Computed values

When KVO₃·H₂O (P2₁/m) is calculated with r²SCAN, the ΔE_f is -1.95 eV/atom.
As measured, Lu3Ga5O12 (Ia-3d) has an optical gap of 5.53 eV (295 K, absorption onset). We ran HSE06 on Lu₃Ga₅O₁₂ (lutetium gallium oxide) (Ia3̄d) and found that its calculated minimum direct band gap is 5.21 eV.
We ran r²SCAN on LaIr2SiAs (P4/nmm) and found that its volume per atom is 18.2 Å³/atom.
When Pb₂BiF₇ (lead bismuth fluoride) (Cm) is calculated with r²SCAN, the ΔE_f is -2.56 eV/atom.
We ran VASP (r²SCAN) on InP with 9×10¹⁴ cm⁻³ Zn at +0.36% strain and found that its dopant ionization energy is 40.9 meV, its root-mean-square radius is 2.54 nm and its freeze-out temperature is 73.8 K.
We ran r²SCAN on T-YTaO4 (I41/a) and found that its net magnetization is 0.00 μB per atom.
When CdSb₂O₆ (P3̄1m) is calculated with optB86b-vdW, the ΔE_f is -1.46 eV/atom.
When AgZn (B₂) at zinc richness 0.8 is calculated with PBE, the mean work function ⟨φ⟩ is 4.32 eV, the WF spread is 153 meV and the mean value of the surface stress is 1.36 N/m.
We ran r²SCAN on NaTl2PO4 (P21/m) and found that its volume per atom is 16.3 Å³/atom.
We ran rev-vdW-DF2 on Zr₂BCl₂ (R3̄m) and found that its crystallographic density D_x is 4.59 g cm⁻³, its formation energy with respect to competing phases is -57 meV/atom and its density of states at the Fermi level is 0.24 per eV per atom.
We ran r²SCAN on ZnSrOSe (P6₃mc) and found that its volume per atom is 20.7 Å³/atom.
When Pb₄AgO₄Cl (P4/n) is calculated with r²SCAN+rVV10, the ΔE_f is -1.16 eV/atom.